Simulation summary

- CrB-type GaNd, spin polarization neglected: r²SCAN density 6.74 g/cm³, states at Fermi level 0.784 per eV per atom
- F6GeMg (space group R-3): r2SCAN+rVV10 volume 11.4 Å³ per atom
- tetragonal AgInS2: r²SCAN net magnetic moment 0.00 μB per atom
- As2SSc3 (space group Immm): r²SCAN volume 19.6 Å³ per atom
- F6HfV (space group Fm-3m): r²SCAN density 4.26 g/cm³, energy above competing phases 3 meV/atom, cohesive energy 5.73 eV/atom
- NaCaBr3 (space group R-3): HSE06 calculated band gap 5.79 eV
- Ba2Nb5O9 (space group P4/mmm): r²SCAN density 6.85 g/cm³, energy above competing phases -11 meV/atom, cohesive energy 6.66 eV/atom, states at Fermi level 0.14 per eV per atom
- Ca2FeO6Rh (space group P2_1/c): r2SCAN+U largest atomic moment 3.87 μB, magnetisation 0.00 T, lead of parallel spins over the best other order -7 meV per magnetic atom
- PbZrO4 (space group P2/c): HSE06 calculated least direct gap 3.45 eV
- O7Sb2Sr2 (space group Imma): r²SCAN density 5.87 g/cm³, energy above competing phases -52 meV/atom, cohesive energy 4.93 eV/atom
- PPdS (space group Pbcn): HSE06 calculated least direct gap 1.97 eV, calculated band gap with spin-orbit coupling 1.81 eV [expt.: band gap = 1.4 eV (single crystal, 300 to 450 K, thermal gap, twice the activation energy, resistivity vs temperature)]
- CNiY (space group P4_2/mmc), compare: mixture: PBEsol volume in PBEsol 14.76 Å³ per atom, formation energy in PBEsol -0.432 eV per atom
- thortveitite-type Ge2O7Sc2 (space group C2/m): r²SCAN electronic permittivity by r2SCAN 3.59
- Ba3O7Sn2 (space group I4/mmm): r²SCAN shear modulus 69 GPa, Young's modulus 174 GPa
- Ba2H10Mg3 (space group C2/m): r²SCAN mean energy to give off all its H2 1.32 eV per molecule, mass that it can give off as H2 2.82 %
- TaNb5 (space group Cmmm): r²SCAN bulk modulus 180 GPa
- Al2CS (space group I-42d): diffusion Monte Carlo on cohesion (with LDA's fixed nodes, against r2SCAN) correction by diffusion Monte Carlo to the cohesive energy 0.00 eV per atom
- Al2ILiTe3 (space group Cm): r2SCAN+rVV10 net magnetic moment 0.00 μB per atom
- rock salt SeSn: HSE06 (remark: without spin-orbit coupling) calculated band gap 0.00 eV [expt.: SeSn (orthorhombic distorted rock salt): band gap = 0.9 eV (300 K, indirect)]
- HfO4V (space group C2/m): r²SCAN bulk modulus 151 GPa
- Li4Fe3GaO8 (space group P-4m2): r2SCAN+U bulk modulus 141 GPa
- MgN2Zr (space group I4_1/amd): diffusion Monte Carlo on cohesion (with LDA's fixed nodes, against r2SCAN) correction by diffusion Monte Carlo to the cohesive energy 0.04 eV per atom
- BaBr2O6 (space group Fdd2): HSE06 calculated band gap 6.15 eV
- Al3O12V2Y3 (space group Ia-3d): r2SCAN+U volume 11.3 Å³ per atom
- AgCuF3 (space group P2_1/c): r2SCAN+U+rVV10 formation energy -1.60 eV per atom
- La3N5P (space group P-1): r2SCAN+rVV10 net magnetic moment 0.00 μB per atom
- BaF4Mg (space group Cmcm): derived from diffusion Monte Carlo on cohesion (with LDA's fixed nodes) and from the RPA on formation and cohesion (on r2SCAN's orbitals) shortfall of the RPA's cohesive energy 0.20 eV per atom
- Cr5Al2C3 (space group R-3m): r²SCAN volume 10.8 Å³ per atom
- BaF3Li (space group Pm-3m): HSE06 calculated band gap 8.75 eV [expt.: optical gap = 10.08 eV (single crystal, VUV absorption edge)]
- wadeite-type HfK2O9Si3: r²SCAN net magnetic moment 0.00 μB per atom
- NaTlO (space group C2/m): r²SCAN calculated least direct gap 1.98 eV
- GaAl3Sb4 (space group P-43m): HSEsol formation energy -0.25 eV per atom